{"compound": "ordered GeTe0.5Se0.5", "system": "two-dimensional crystal", "method": "LDA", "directionally averaged hole effective mass (harmonic mean) [m_0]": 0.258}
{"compound": "1T-SnSSe", "method": "HSE06", "computed Eg (direct) [eV]": 2.109}
{"compound": "monoclinic ordered SnGe1.5Si0.5N4", "space_group": "Cm", "system": "[001] axis strained uniaxially by +2.4%", "method": "PBEsol", "longest center-to-vertex distance in the N coordination polyhedron [angstrom]": 2.158, "strain averaged over the two transverse directions [%]": -0.525}
{"compound": "spinel TiS2", "method": "PBE+D3(BJ)", "mean atomic volume [Å³ per atom]": 18, "expt.": "TiS2 (C2/m): volume 39.12 Å³/atom (diffraction)"}
{"compound": "monoclinic KCr3O8", "space_group": "C2/m", "method": "PBEsol", "min. Cr–1NN distance [angstrom]": 1.607, "longest center-to-vertex distance in the Cr coordination polyhedron [angstrom]": 1.920}
{"compound": "trigonal ZrSi3C2Ge2", "space_group": "P3m1", "method": "PET-OMat-S (machine-learned potential)", "remark": "doubtful: it includes the strain energy of another functional's geometry", "ΔEf [eV/atom]": 0.1}
{"compound": "trigonal ordered NbMoS0.5Se3.5", "space_group": "P3m1", "system": "+1.6% uniaxial deformation along [1-100], cell otherwise fixed", "method": "LDA", "remark": "doubtful", "density of states within about 0.4 eV of the Fermi energy [states/eV per atom]": 0.384}
{"compound": "rhombohedral ordered Sc0.5In0.5N", "space_group": "R-3m", "method": "PBEsol", "mean atomic volume [Å³ per atom]": 12}
{"compound": "orthorhombic TlPI4", "space_group": "Cmmm", "method": "PBEsol", "mean atomic volume [Å³ per atom]": 39}
{"compound": "rhombohedral Al4HfZrC5", "space_group": "R3m", "method": "RPBE", "density of states within about 0.4 eV of the Fermi energy [states/eV per atom]": 0.152}
{"compound": "orthorhombic ordered Mg0.5Zn0.5O", "space_group": "Cmmm", "method": "PBE+D3(BJ)", "mean atomic volume [Å³ per atom]": 13}
{"compound": "hexagonal ordered Cd0.5Zn0.5O", "space_group": "P-6m2", "method": "PBEsol", "remark": "doubtful", "density of states within about 0.2 eV of the Fermi energy [states/eV per atom]": 0.025}